First-principles data

| compound | symmetry | system | theory | remark | result | measured |
|---|---|---|---|---|---|---|
| Al1 B3 N4 | Imm2, No. 44 | - | r2SCAN+D4 | - | atomic volume 10 Å3/atom | - |
| Al1 Ga4 N5 | I-4m2, No. 119 | biaxial ε_∥ = +1.5%, (100) plane | DFT-HSE06 | - | calculated E_g 2.9 eV | Al0.2Ga0.8N (alloy, P63mc): band gap 3.81 eV (film, photoluminescence peak) |
| Mg1 O2 Zn1 | P3m1, No. 156 | P3m1 configuration, 50% heteroatomic pairs | DFT-PBE | - | atomic volume 12 Å3/atom | - |
| Al1 Ga2 P3 | I-4m2, No. 119 | biaxial ε_∥ = +3%, (001) plane | mBJ | - | orientationally averaged effective hole mass (harmonic average) 0.331 mₑ | - |
| As2 W1 | P6222, No. 180 | - | WC | - | average DOS within approximately ±0.2 eV of the Fermi level 0.511 states/eV per atom | - |
| Pb1 Se2 Si1 Te1 | - | two-dimensional structure | DFT-r2SCAN | doubtful | E_vac − E_F 6.3 eV | - |
| MnCoPtNi | Pmmm | +3% biaxial strain in the (001) plane | DFT (LDA) | doubtful | strain-induced change in total energy 21.85 meV atom⁻¹; mean in-plane stress σ_∥ (positive = tensile) 9.808 GPa | - |
| Se3 Te1 W2 | - | two-dimensional structure, +1.6% in-plane biaxial strain | DFT-PBE | doubtful | ionization potential (IP) 4.8 eV | - |
| CoMoS2Se2 | - | sheet, -1.5% uniaxial strain in its plane, at right angles to a shortest lattice vector | DFT-PBE | - | average DOS within approximately ±0.2 eV of the Fermi level 0.557 states/eV per atom; spin polarisation near the Fermi level 61.64 %; maximum atom-resolved spin moment 0.750 Bohr magnetons; strain-induced change in total energy 1.426 meV atom⁻¹; uniaxial stress as force per unit width (positive for tension) -0.891 N/m | - |
| S4 Se2 Sn3 | P-3m1, No. 164 | - | rVV10 | - | a 3.805 angstrom; unit-cell parameter c 17.73 angstrom; calculated density 4.797 g/cc; average nearest-neighbor distance ⟨d_NN⟩ 2.667 angstrom | - |
| FeBr3 | R-3 | +2.4% biaxial strain in the (0001) plane | HSE03 | - | magnetic moment 0.0 μ_B/atom | - |
| Cr2 N4 Ti1 Zr1 | P2/m, No. 10 | - | DFT-PBEsol | - | calculated density 6.543 g/cc; average nearest-neighbor distance ⟨d_NN⟩ 2.082 angstrom; a 4.998 angstrom; lattice constant b 3.065 angstrom; unit-cell parameter c 5.298 angstrom; ∠(a, c) of the conventional cell 110.7 degrees | - |